Simulation summary

| Formula | Space group | System | Method | Remark | Result | measured |
|---|---|---|---|---|---|---|
| (100)-oriented tetragonal As1 S1 Sc1 surface | P4/nmm | 7.3 Å slab | SCAN+rVV10 | - | electron affinity 4.44 eV | - |
| orthorhombic Li2SnO3 (lithium stannate) | Cmc2_1 | (100) slab, 10.1 Å slab | HSE06@PBE | - | computed band gap 3.93 eV | - |
| trigonal Ge1 S1 Sb4 Te6 | P-3m1 | Pb_{Sb} (next to 6 Te), site fraction 1/12 | r2SCAN+rVV10 | - | substitution energy -0.40 eV | - |
| HfTa2N | P4/nmm | (100) surface, 9.8 Å film | r²SCAN | - | mean distance to the nearest neighbour 2.288 Å; distance between the film's outermost nuclei 8.195 Å; shortest distance between two atoms 1.971 Å | - |
| Fe3Al4 | C2/m | - | GGA-PBEsol | - | computed band gap 0.00 eV | - |
| monoclinic Ge3 Si2 Sn3 | Cm | - | OFR2 | doubtful: it includes the strain energy of another functional's geometry | energy of formation 0.06 eV/atom | - |
| Al1 Os1 | - | (110) surface slab, ~11 Å thick | r²SCAN | - | work function 4.94 eV | - |
| Cu2MnSbS4 | I-42m | - | PBEsol+DMFT | - | largest lasting moment of a d shell in the paramagnet 4.309 μB; largest instantaneous moment of a d shell 4.373 μB | - |
| orthorhombic Cu1 Mn1 Pd6 Pt8 | Cmmm | - | GGA-PBEsol | - | volume 14.5 Å³/atom | - |
| tetragonal Ag1 Cu1 Zn2 | I-4m2 | - | LDA | - | density of states within about 0.4 eV of the Fermi level 0.212 states/eV per atom | - |
| tetragonal Au4 Co1 Mg6 Ni1 | I4/mmm | - | SevenNet-l3i5 (machine-learned potential) | - | shear modulus (Hill average) 15.76 GPa; Young's modulus (Hill average) 44.49 GPa; highest zone-centre vibration of the computed cell 297.0 cm⁻¹; Poisson's ratio (Hill average) 0.412; longitudinal speed of sound in a polycrystal 3.487 km/s; transverse speed of sound in a polycrystal 1.351 km/s | - |
| orthorhombic Ir1 Rh3 V6 | Amm2 | - | MACE-MPA-0 (machine-learned potential) | - | bulk modulus 187 GPa | - |
| IrRh2CoO8 | Cmmm | neutral N interstitial, 24-atom cell, from the pure elements | LDA | doubtful: it includes the strain energy of another functional's geometry | defect formation energy 2.83 eV | - |
| trigonal Pb6 S2 Se3 Te1 | P-3m1 | - | r²SCAN | - | lattice constant a 4.362 Å; lattice constant c 21.37 Å | - |
| RhZnSb | F-43m | neutral Sb vacancy, 24-atom cell, from the pure elements | r²SCAN | - | defect formation energy 2.63 eV | - |
| orthorhombic Sr2SnO4 (strontium orthostannate) | Cmce | W_{Sn}, site fraction 1/4 | HSE | - | computed widest gap near the Fermi level 3.149 eV; computed gap between filled and empty levels 1.370 eV; net spin moment of the cell 2 μB; largest spin moment on one atom 1.481 μB | undoped Sr2SnO4 (Cmce): optical gap 4.6 eV (roughly, at an unstated temperature, by optical absorption) |